DFT (r2SCAN) predicts that zirconia (#60) has a volume of 12.4 Å³ per atom. As measured, ZrO2 (P21/c) has a volume of 11.72 Å³/atom (diffraction).
DFT (r2SCAN) gives ScCu$_{24}$Al$_{7}$ (#225) a volume of 12.3 Å³ per atom.
DFT (r2SCAN) predicts that CsCe24O48 (C2/m) has a volume of 15.0 Å³ per atom.
DFT (r2SCAN) predicts that L21 Co$_{2}$MnGe has a volume of 11.5 Å³ per atom.
r2SCAN+rVV10 predicts that Na$_{2}$Mg$_{7}$ (#164) has a volume of 24.5 Å³ per atom.
DFT (r2SCAN) gives Rh3Ir5 (P4/mmm) a volume of 14.0 Å³ per atom.
r2SCAN+rVV10 gives KTlI$_{4}$ (#107) a volume of 42.9 Å³ per atom.
HSE06+D3 predicts that 4H-tin disulfide has a volume of 21.8 Å³ per atom.
DFT (r2SCAN) predicts that YGaF$_{6}$ (#148) has a volume of 15.0 Å³ per atom.
r2SCAN+rVV10 predicts that CsTl(SeH)$_{2}$ (#87) has a volume of 25.4 Å³ per atom.
rev-vdW-DF2 predicts that InO(NO3) (P-1) has a volume of 13.3 Å³ per atom.
DFT (r2SCAN) gives TeSeO$_{4}$ (#26) a volume of 15.0 Å³ per atom. Experimentally, TeSeO4 (P1) has a volume of 15.14 Å³/atom (diffraction).
hybrid DFT (HSE06) predicts that CuMg$_{2}$InW$_{4}$O$_{16}$ (#5) has a volume of 14.3 Å³ per atom.
DFT (r2SCAN) predicts that Sr$_{2}$CaBN$_{3}$ (#123) has a volume of 16.5 Å³ per atom.
r2SCAN+U gives TiWO$_{5}$ (#63) a volume of 16.9 Å³ per atom.
r2SCAN+rVV10 gives bismuth arsenate (#14) a volume of 13.3 Å³ per atom. When BiAsO4 (P21/c) is measured, the volume is 13.35 Å³/atom (diffraction).
DFT (r2SCAN) predicts that NaLiAl$_{2}$O$_{4}$ (#10) has a volume of 8.8 Å³ per atom.
hybrid DFT (HSE06) predicts that Ba$_{8}$Pb$_{4}$O$_{15}$ (#99) (spin-paired calculation) has a volume of 18.6 Å³ per atom.
r2SCAN+rVV10 predicts that Ba$_{2}$SrBeO$_{4}$ (#165) has a volume of 16.4 Å³ per atom.
DFT (r2SCAN) gives Sr$_{3}$Pb$_{4}$Cu$_{2}$S$_{8}$ (#2) a volume of 25.0 Å³ per atom.
r2SCAN+rVV10 predicts that Sr$_{7}$Pb$_{2}$B$_{2}$N$_{4}$ (#129) has a volume of 24.2 Å³ per atom.
r2SCAN+rVV10 predicts that In$_{10}$Ga$_{4}$Se$_{21}$ (#159) has a volume of 27.2 Å³ per atom.
DFT (r2SCAN) predicts that Mn$_{6}$Sn$_{2}$B (#225) has a volume of 15.1 Å³ per atom.
r2SCAN+D4 gives BiMoO$_{4}$Cl (#11) a volume of 16.1 Å³ per atom.